Simulation summary

We ran HSE06 on BaCF in C2/m and found that its theoretical bandgap is 4.60 eV. We ran GGA-PBEsol on monoclinic In2Al4N3Sb3 in Cm, #8 (remark: doubtful) and found that its average DOS within approximately ±0.4 eV of the Fermi level is 0.151 states/eV per atom. When MnRhIr6 in Fmmm is calculated with r²SCAN, the magnetic moment is 0.37 μB/atom. When cubic LaNi7O12 in Im-3, #204 is calculated with BEEF-vdW, the average DOS within approximately ±0.4 eV of the Fermi level is 0.591 states/eV per atom, the spin polarisation of the electronic states near the Fermi level is -26.06 % and the largest on-site spin moment is 0.575 Bohr magnetons. When monoclinic ordered Cd0.4Hg0.6S0.4Se0.6 in Cm, #8 is calculated with B1WC, the theoretical smallest direct gap is 0.483 eV. We ran r²SCAN on monoclinic ZrGa2F8 in C2/m, #12 (on the lattice of TiGa2F8) and found that its theoretical bandgap is 4.21 eV. When monoclinic MnReB8 in P2/m, #10 is calculated with LDA, the average DOS within approximately ±0.2 eV of the Fermi level is 0.253 states/eV per atom, the spin polarisation of the electronic states near the Fermi level is -7.44 % and the largest on-site spin moment is 0.521 Bohr magnetons. We ran r²SCAN+D3(BJ) on cubic H8P2ClF in F-43m, #216 and found that its theoretical bandgap is 5.14 eV. When monoclinic La2ScGaO6 in C2/m, #12 is calculated with LDA, the harmonic average of the effective mass of holes over crystal directions is 1.231 m_0. We ran GW (G0W0@HSE06) on monoclinic In2HfSiO7 in Cm, #8 (+1.6% uniaxial strain along [001], other dimensions held) and found that its theoretical smallest direct gap is 5.167 eV. We ran r²SCAN on orthorhombic LaCe2Fe3Ge9 in Fmm2, #42 (+1% biaxial strain in the (001) plane) and found that its average DOS within approximately ±0.4 eV of the Fermi level is 1.186 states/eV per atom, its strain energy Es is 2.323 meV per atom and its mean in-plane stress (negative in compression) is 1.931 GPa. We ran r²SCAN on cubic zinc peroxide and found that its V/N is 9.7 Å³ per atom. When tetragonal CaFe2Si2 in I4/mmm, #139 (-3% uniaxial strain along [001]) is calculated with LDA, the theoretical bandgap is 0.00 eV. We ran r²SCAN on HP2-silicon disulfide and found that its a is 7.379 Å, its b-axis lattice constant is 7.518 Å, its lattice constant c is 15.06 Å, its crystallographic density Dx is 2.248 g/cm^3, its mean nearest-neighbour (NN) spacing is 2.136 Å and its β (conventional cell) is 101.9 deg. Experiment gives SiS2 (orthorhombic, Ibam) a density of 2.04 g/cm³. When IrGe in Pnma is calculated with HSEsol, the average DOS within approximately ±0.2 eV of the Fermi level is 0.397 states/eV per atom. We ran HSE06 on monoclinic SrSbO3 in C2/m, #12 and found that its V/N is 14.3 Å³ per atom. When pyrochlore lanthanum zirconate (+2% biaxial strain in the (001) plane, other dimensions held) is calculated with HISS (remark: doubtful), the harmonic average of the effective mass of holes over crystal directions is 0.828 m_0. When cubic copper aluminate in Fd-3m, #227 (at 9 GPa) is calculated with PET-OMat-S (machine-learned potential), the V/N is 9.3 Å³ per atom. In the lab, CuAl2O4 (Fd-3m) at ambient pressure shows a volume of 9.33 Å³/atom (diffraction). We ran GGA-PBEsol on orthorhombic FePtNi14 in Amm2, #38 (-0.75% biaxial strain in the (100) plane) and found that its theoretical bandgap is 0.00 eV. We ran PBEsol+DMFT on monoclinic PdCo2Pt5Ni2 in P2/m, #10 (+2% uniaxial strain along [100], other dimensions held) and found that its largest paramagnetic-state d-shell local moment at long times is 1.523 Bohr magnetons, its largest instantaneous d-shell magnetic moment is 1.902 Bohr magnetons and its mass enhancement m*/m is 2.605. When rhombohedral Ga4Al2PSb5 in R3, #146 (-1.5% biaxial strain in the (10-10) plane) is calculated with GGA-PBEsol (remark: doubtful: the gap is so narrow that the bands may be crossed or inverted), the theoretical bandgap is 0.03 eV. When tetragonal NbMn2Fe in P4/mmm, #123 (on the lattice of NbRu2Fe) is calculated with MS1, the average DOS within approximately ±0.2 eV of the Fermi level is 1.075 states/eV per atom, the average electron speed at the Fermi level is 2.874 10⁵ m/s, the spin polarisation of the electronic states near the Fermi level is -56.63 % and the largest on-site spin moment is 2.790 Bohr magnetons. We ran PET-OMAD-S (machine-learned potential) on tetragonal Pd4Ge in P4/nbm, #125 and found that its modulus of rigidity (Hill average) is 35.52 GPa, its Hill Young's modulus EH is 99.57 GPa, its c11 is 217.8 GPa, its c12 is 149.8 GPa, its c13 is 147.8 GPa and its c33 is 196.7 GPa. When orthorhombic Cs2PdF3Br in Amm2, #38 is calculated with GGA-PBEsol (remark: doubtful), the CBM effective mass is 2.08 m_0. We ran GGA-PBEsol on VNbO4 in P21/m (+2.25% shear strain between [001] and [100]) and found that its mean nearest-neighbour (NN) spacing is 1.859 Å, its d_min(Nb–first shell) is 1.816 Å and its largest Nb–ligand distance in the first coordination shell is 2.075 Å. When tetragonal Rh3Zn2In in P4/mmm, #123 is calculated with HSE06 (remark: without LO-TO splitting), the highest Γ-point phonon frequency is 219 cm-1. When orthorhombic RhAlCu2 in Pmm2, #25 (-2% biaxial strain in the (001) plane) is calculated with HSE06, the average DOS within approximately ±0.2 eV of the Fermi level is 0.287 states/eV per atom, the strain energy Es is 9.949 meV per atom and the mean in-plane stress (negative in compression) is -6.042 GPa. We ran CAM-B3LYP on tetragonal ordered Sc0.25In0.5Al0.25N in I4/mmm, #139 and found that its theoretical smallest direct gap is 5.536 eV. We ran AK13 on monoclinic GeBiSbTe4 in Cm, #8 and found that its theoretical bandgap is 0.41 eV. In experiments on GeBiSbTe4 (trigonal, R-3m), the band gap is 0.2 eV. We ran r²SCAN on tetragonal MnRu2PtNi4 in P4/mmm, #123 and found that its magnetic moment is 1.34 μB/atom. When RbBr in R3m (on the lattice of RbCl) is calculated with HSE06, the CBM effective mass is 0.36 m_0. We ran MACE-MPA-0 (machine-learned potential) on trigonal HfMo3W2N6 in P3m1, #156 and found that its c44 is 177.4 GPa, its isotropic Poisson ratio (VRH) is 0.294, its vL (polycrystal) is 7.013 km/s, its transverse wave speed cT in a polycrystalline solid is 3.791 km/s and its elastic Debye temperature θD is 578.1 K.